| Formula | Symmetry | Theory | Result | lab value |
|---|---|---|---|---|
| cesium nickel protactinium sulfide Cs$_2$Ni$_2$PaS$_4$ | C2/m, monoclinic | r²SCAN | largest sphere-integrated spin magnetic moment 0.35 Bohr magnetons | - |
| CaCuP2O7 | P21/c | r2SCAN+U | largest sphere-integrated spin magnetic moment 0.75 Bohr magnetons; average spin splitting in the highest 1 eV of occupied states 0.012 eV; average spin splitting in the lowest 1 eV of unoccupied states 0.001 eV | - |
| uranium iridium germanide UIrGe | Pnma, orthorhombic | r²SCAN | largest sphere-integrated spin magnetic moment 1.94 Bohr magnetons; stabilization energy of the best altermagnetic state over the best competing magnetic state -75 meV per magnetic atom | ordered moment = 0.36 μB (TiNiSi type, single crystal, for U, 1.8 K, neutron diffraction) |
| FeCr2O4 | Cmcm | r2SCAN+U | largest sphere-integrated spin magnetic moment 3.46 Bohr magnetons; stabilization energy of the best altermagnetic state over the best competing magnetic state -34 meV per magnetic atom | - |
| HfCoIrGa | F-43m | r²SCAN | largest sphere-integrated spin magnetic moment 1.47 Bohr magnetons | - |
| Gd$_2$Mn$_3$Sb$_4$S$_{12}$ | P$\bar{1}$, triclinic | r²SCAN | largest sphere-integrated spin magnetic moment 6.99 Bohr magnetons | - |
| uranium germanide UGe$_2$ | Cmmm, orthorhombic | r²SCAN | largest sphere-integrated spin magnetic moment 2.19 Bohr magnetons | ordered moment = 1.4 μB (orthorhombic, for U, quoted from earlier experiment) |
| intermetallic Y$_5$Ir$_4$Zn | P4/mmm, tetragonal | r²SCAN | largest sphere-integrated spin magnetic moment 0.23 Bohr magnetons | - |
| cesium silver manganese bromide Cs$_3$Ag$_2$MnBr$_9$ | P$\bar{3}$m1, trigonal | r2SCAN+U+rVV10 | largest sphere-integrated spin magnetic moment 4.35 Bohr magnetons | - |
| plutonium iridium boride PuIr$_4$B$_4$ | P4$_2$/n, tetragonal | r²SCAN | largest sphere-integrated spin magnetic moment 4.80 Bohr magnetons | - |
| Mn3(BO3)2 | Pnnm | r2SCAN+U | largest sphere-integrated spin magnetic moment 4.25 Bohr magnetons; average spin splitting in the highest 1 eV of occupied states 0.035 eV; average spin splitting in the lowest 1 eV of unoccupied states 0.009 eV; stabilization energy of the best altermagnetic state over the best competing magnetic state 0.3 meV per magnetic atom | - |
| FeAsO$_4$ | I$\bar{4}$, tetragonal | r2SCAN+U | largest sphere-integrated spin magnetic moment 3.84 Bohr magnetons | FeAsO4 (P21/c): ordered moment = 4.01 μB (for Fe, 4.2 K, time-of-flight neutron powder diffraction) |